Simulation summary

hexagonal yttrium(III) fluoride (YF₃) (space group P6₃/m, no. 176)
functional: an estimate of Ce³⁺'s light (PBEsol ΔSCF and a learned potential's force constants)
estimated Stokes shift for trivalent cerium: 0.17 eV
predicted full width at half maximum of each of the two Ce³⁺ emission sub-bands at 300 K: 165 meV

ScReB4 (space group Cmmm), interstitial H
functional: r²SCAN
E_bind (single H interstitial): -1.16 eV
relaxation volume of one H interstitial: 2.3 Å^3
net spin moment change of the simulation cell after inserting one hydrogen atom: 0.00 μB

rhombohedral lanthanum mononitride (LaN) (space group R3m, no. 160)
functional: BEEF-vdW
heat of formation: -1.30 eV/atom
observed: LaN (Fm-3m): formation enthalpy = -72 kcal/mol (298 K)

H₃CO-Si(O)(O)-Si-CH₃ dimer structure at ε = +0.5%
functional: PBE
combined strain and steric hindrance energy: 0.78 eV per dimer
ionisation potential: 3.69 eV

(0001) rhombohedral LaBa₂Li₂P₂ surface (space group R3̄m, no. 166)
functional: RPBE
DFT-RPBE adsorption energy E_ads of H: -0.83 eV
DFT-RPBE adsorption energy E_ads of N: -1.16 eV
ΔE_H* − ΔE_N* (RPBE): 0.33 eV

P/Cl-codoped ZnTe (1% ZnSe, N_P = 10^19.85 cm⁻³, N_Cl = 10^19.3 cm⁻³, T_growth = 1000 °C, anion share = 0.32)
functional: VASP (PBEsol)
log₁₀ of the valence-band hole concentration in cm⁻³: 19.71
acceptor ionization energy: 0.0453 eV
log10 of the solubility limit in cm⁻³: 20.30
thermodynamic supersaturation: 0.211 eV

sodium-doped SnSe with a dopant concentration of 10^18.25 cm⁻³, grown at 320 °C and anion share 1
functional: our DFT code (r2SCAN)
remark: in holes, at the solubility limit
log10 of the maximum achievable doping in cm⁻³: 19.99

rhombohedral Bi₅Ag₃Br₁₂ (space group R3, no. 146)
functional: r²SCAN
calculated density: 5.36 g cm⁻³
energy relative to competing phases: 58 meV/atom
E_coh: 2.41 eV/atom